Simulation summary

With r2SCAN+rVV10, we obtain for LiCa2ScSe4 (Cmmm) an atomic volume of 23.6 Å³/atom.
Calculations on hafnium monosilicide (Cmcm) with DFT-r2SCAN yield an atomic volume of 16.9 Å³/atom. Experimentally, HfSi (Pnma) has a volume of 16.97 Å³/atom (diffraction).
With DFT-r2SCAN, we obtain for Li4ScAl (P4/nmm) an atomic volume of 17.9 Å³/atom.
Calculations on Mg2Pd4PbSi (R-3m) with DFT-r2SCAN yield an atomic volume of 16.3 Å³/atom.